First-principles data

Crystal; Space group; System; Functional; Result; experimental value
K2MnCl6; Fm-3m; -; PBE; "largest site-resolved magnetic moment 2.75 Bohr magnetons; spontaneous magnetization 0.00 T; ferromagnetic stabilization energy relative to the lowest competing magnetic order -4 meV per magnetic atom"; -
LaOF; P4/nmm; -; HSE06; computed Eg (direct) 3.80 eV; -
SnBeF6; Fm-3m; -; r²SCAN+rVV10; cell volume per atom 12.7 A^3/atom; -
Mn2BaS2; I4/mmm; -; PBE; "largest site-resolved magnetic moment 2.45 Bohr magnetons; spontaneous magnetization 0.00 T; magnitude of the spin polarisation P at the Fermi energy 0.0 %; ferromagnetic stabilization energy relative to the lowest competing magnetic order -135 meV per magnetic atom"; -
Nb4O5; P42/nmc; -; r²SCAN; "largest site-resolved magnetic moment 0.17 Bohr magnetons; spontaneous magnetization 0.00 T; ferromagnetic stabilization energy relative to the lowest competing magnetic order -13 meV per magnetic atom"; -
SnCo3MnTiSb; R3m; -; r²SCAN; cell volume per atom 14.8 A^3/atom; -
L10-ordered IrMn; -; -; PBE; "largest site-resolved magnetic moment 2.79 Bohr magnetons; spontaneous magnetization 0.00 T; magnitude of the spin polarisation P at the Fermi energy 0.0 %"; -
NO (nitric oxide); Cmcm; -; r²SCAN+D4; cell volume per atom 16.3 A^3/atom; -
wurtzite-stannite MgCu2SiS4; -; -; PBE; cell volume per atom 19.1 A^3/atom; volume 18.83 Å³/atom (293 K, diffraction)
ordered Cs0.5K0.5H; P3m1; start: HSE06; G0W0@HSE06; "minimum direct G0W0 band gap (HSE06 starting point) 5.75 eV; minimum direct gap minus fundamental gap (G0W0 on HSE06) 0.15 eV"; -
Bi2K3Br9; R32; -; r²SCAN+rVV10; formation energy per atom -1.30 eV atom⁻¹; -
VO (vanadium monoxide); R-3; double counting: following, kelvin: 600; PBEsol+DMFT at 600 K; spectral weight on magnetic ions normalised to the total at the poorer edge of the DMFT energy gap, assigned 0 if there is no gap or a broad band sets it 0.0 %; -
AlIr5Hf2B2; P4/mbm; -; PBE; computed energy band gap 0.00 eV; -
MoO2Cl2 (molybdenum dichloride dioxide); Fmm2; -; r²SCAN+rVV10; formation energy per atom -1.66 eV atom⁻¹; MoO2Cl2 (phase not stated): formation enthalpy -171.4 kcal/mol (298 K)
AgNa4F3; P63/mmc; -; r²SCAN; formation energy per atom -2.16 eV atom⁻¹; -
BiGe3Te2; R-3m; -; r²SCAN+D4; total magnetic moment per atom 0.00 μB/atom; -
Sb4O5Br2; P21/c; -; r²SCAN+rVV10; "mass density 5.34 g/cm³; E_compound − E_competing phases -9 meV per atom; cohesive energy 3.88 eV atom⁻¹"; -
Ru4MgRbSiAs3; I4/mmm; -; PBEsol, fully quasi-harmonic; direction-averaged CLTE (PBEsol, full QHA, T = 300 K) 12.9 ppm/°C; -
Cu2O(SeO4); C2/m; -; r²SCAN+rVV10; cell volume per atom 12.4 A^3/atom; -
Sn8Ni7; P2/m; -; r²SCAN; total magnetic moment per atom 0.00 μB/atom; -
TaLiS3; C2/m; -; r²SCAN; formation energy per atom -1.22 eV atom⁻¹; -
ZnSrSi2O6; P1; -; PBE; formation energy per atom -2.54 eV atom⁻¹; -
orthorhombic dinickel silicide; -; -; r²SCAN; mismatch between the occupied parts of the Ni d band and the palladium d band 0.28 eV; -
FeCu2SiSe4; I-42m; -; r²SCAN; computed energy band gap 0.76 eV; -